First-principles data

crystal & space group & case & theory & remark & ω_max(Γ) [cm⁻¹] & observed \\
\hline
ThB2C & R-3m, No. 166 & - & r²SCAN & without LO-TO splitting & 1314 & - \\
In2SbAs & P3m1 & - & PET-MAD-S 1.6 (machine-learned potential) & without LO-TO splitting & 212 & - \\
Ni2CoFe & F-43m, No. 216 & - & SevenNet-0 (machine-learned potential) & without LO-TO splitting & 260 & - \\
Bi5SbSe4Te5 & Cm, No. 8 & - & GFN1-xTB (tight binding) & without LO-TO splitting & 200 & - \\
AlAgPtRu2 & I4mm, No. 107 & - & SevenNet-l3i5 (machine-learned potential) & without LO-TO splitting & 332 & - \\
CdCo3O4 & Pm-3m & - & GGA-PBEsol & not the ground state; without LO-TO splitting & 564 & - \\
TiN & F-43m, No. 216 & - & optB88-vdW & without LO-TO splitting & 552 & - \\
CrNb2ZrN4 & Cm, No. 8 & - & MACE-MPA-0 (machine-learned potential) & without LO-TO splitting & 495 & - \\
CdGeO3 & R-3c, No. 167 & +1% biaxial strain in the (0001) plane & GGA-PBEsol & without LO-TO splitting & 700 & - \\
2H delafossite GaCuO2 & - & -0.8% biaxial strain in the (0001) plane & MACE-MPA-0+D3(BJ) (machine-learned potential) & without LO-TO splitting & 689 & unstrained GaCuO2 (rhombohedral delafossite, R-3m): highest zone-centre phonon = 729 cm⁻¹ (Raman spectroscopy) \\
SnGe2C & P3m1 & - & LDA & without LO-TO splitting & 694 & - \\
ordered Hf0.5Zr0.5O2 & P-4m2, No. 115 & -1.5% biaxial strain in the (001) plane, other dimensions held & GGA-PBE & without LO-TO splitting & 673 & - \\
CuScTe2 & P3m1, No. 156 & +1% uniaxial strain along [11-20] & GGA-PBE & without LO-TO splitting & 217 & - \\
α-SnO & P4/nmm, No. 129 & +0.5% biaxial strain in the (001) plane & LDA & without LO-TO splitting & 464 & - \\
CdZnB4H16 & Cmm2, No. 35 & - & PET-OMat-S (machine-learned potential) & without LO-TO splitting & 2563 & - \\
PdNa2As2 & Cmcm, No. 63 & - & GGA-PBE & without LO-TO splitting & 275 & - \\
CuRu & P4/mmm, No. 123 & - & GGA-PBE & without LO-TO splitting & 242 & - \\
SrBiO2I & Cmcm & -0.5% uniaxial strain along [100] & PET-OMAD-S (machine-learned potential) & without LO-TO splitting & 508 & - \\
Al3P2As & Imm2, No. 44 & - & GGA-PBEsol & without LO-TO splitting & 431 & - \\
C40 CrSi2 & - & - & GGA-PBE & without LO-TO splitting & 466 & highest zone-centre phonon = 456 cm⁻¹ (single crystal, 295 K, circularly polarised Raman) \\
VTaN2 & Pmm2, No. 25 & - & r²SCAN & without LO-TO splitting & 647 & - \\
ZnBaF2Cl2 & R-3m, No. 166 & - & GGA-PBEsol & without LO-TO splitting & 427 & - \\
GaTlS2 & - & 2D sheet & r²SCAN & without LO-TO splitting & 322 & - \\
AlB2-type ScB2 & P6/mmm & - & r²SCAN & without LO-TO splitting & 759 & - \\